{"compound": "K3Bi3Se4S2", "space_group": "P-3m1, #164", "system": "neutral vacant bismuth site", "method": "r²SCAN", "change of the net moment by a vacancy [μB]": 1}
{"compound": "La6Mg16Si7", "space_group": "Fm-3m, #225", "method": "a learned potential, on a structure that the potential relaxed and DFT didn't", "volume by a learned potential, on a structure that it relaxed and DFT didn't [Å³ per atom]": 22.07, "formation energy by a learned potential, on a structure that it relaxed and DFT didn't [eV per atom]": -0.191, "energy above rivals by a learned potential, on a structure that it relaxed and DFT didn't [meV per atom]": 202}
{"compound": "Sr3YScO6", "space_group": "R-3c, #167", "method": "an estimate of Ce³⁺'s light (PBEsol ΔSCF and a learned potential's force constants)", "estimated Stokes shift of Ce³⁺ [eV]": 0.20, "estimated width of each of Ce³⁺'s two emission bands at 300 K [meV]": 189}
{"compound": "Cs3Li2MgPSeS", "space_group": "P2_1/m, #11", "method": "HSE", "calculated band gap [eV]": 2.47}
{"compound": "Th2CuAu3", "space_group": "P6/mmm, #191", "system": "neutral vacant copper site", "method": "GGA-PBEsol", "change of the net moment by a vacancy [μB]": 0.00}
{"compound": "CuGaSi2O6", "space_group": "C2/c, #15", "system": "(1 0 0) facet", "method": "r²SCAN", "surface energy [J/m²]": 0.89}
{"compound": "Ba2Ca2LaFe5O13", "space_group": "Ima2, #46", "method": "r2SCAN+U", "formation energy [eV per atom]": -2.51}
{"compound": "KMgAs", "space_group": "P4/nmm, #129", "method": "r2SCAN+rVV10", "bulk modulus [GPa]": 32}
{"compound": "BaSr2TiO5", "space_group": "I4/mcm, #140", "system": "no spin", "method": "r²SCAN", "shear modulus [GPa]": 48.8, "Young's modulus [GPa]": 122}
{"compound": "Sr2Ca4Mn5TiO18", "space_group": "P-3, #147", "system": "ion: H, by: interstitial, directions: 3", "method": "r2SCAN+U (on a learned potential's structures, which DFT didn't relax again where its forces were small, with any size correction from that potential's own relaxations)", "migration barrier for interstitial H in all three directions [eV]": 0.86}
{"compound": "KCuAu6", "space_group": "C2/m, #12", "method": "r²SCAN", "volume [Å³ per atom]": 19.9}
{"compound": "CuIn3P2Te2", "space_group": "P-4m2, #115", "method": "HSE", "calculated band gap [eV]": 0.81}
{"compound": "AgCu3Al4O8", "space_group": "R-3m", "method": "r²SCAN", "shear modulus [GPa]": 82, "Young's modulus [GPa]": 215}
{"compound": "NiZr2Te4", "space_group": "P-3m1, #164", "system": "no spin", "method": "r²SCAN", "formation energy [eV per atom]": -0.89}
{"compound": "Cs8TlPb8Br23", "space_group": "Cm, #8", "system": "(1 2 1) facet", "method": "r2SCAN+rVV10", "surface energy [J/m²]": 0.24}
{"compound": "La3RuPt2In3", "space_group": "P-6, #174", "system": "(11-21) facet", "method": "r²SCAN", "remark": "on the La2RuPt side of (11−21), next to La and Ru", "energy of CH4's fragments side by side in r2SCAN [eV]": -0.34}
{"compound": "CoAlO3", "space_group": "R3c", "system": "(11-20) surface, no spin", "method": "r²SCAN", "surface energy [J/m²]": 2.44}
{"compound": "La2YMgO5Cl", "space_group": "Pcca", "method": "HSE", "calculated band gap [eV]": 4.80}
{"compound": "Mo2Ni21B7", "space_group": "Fm-3m", "system": "(100) surface", "method": "r²SCAN", "work function [eV]": 4.52}
{"compound": "KGdI4", "space_group": "P-1", "method": "r²SCAN", "remark": "the magnetic order is undecided", "magnetic moment [μB per atom]": 1.17}
{"compound": "SrO", "space_group": "P6_3/mmc, #194", "measured": "SrO (Fm-3m): band gap 5.8 eV", "method": "HSE", "calculated band gap [eV]": 4.53}
{"compound": "Pt5Cu3Zn", "space_group": "P-3m1, #164", "method": "r²SCAN", "magnetic moment [μB per atom]": 0.00}
{"compound": "Mn6Fe16Ge7", "space_group": "Fm-3m", "method": "r²SCAN", "formation energy [eV per atom]": 0.03}
{"compound": "CoVO4", "space_group": "Cmcm, #63", "system": "element: O, u: Co 1.0", "method": "r2SCAN+U with 1 eV on Co", "energy of a vacancy of O in a face [eV]": 0.76}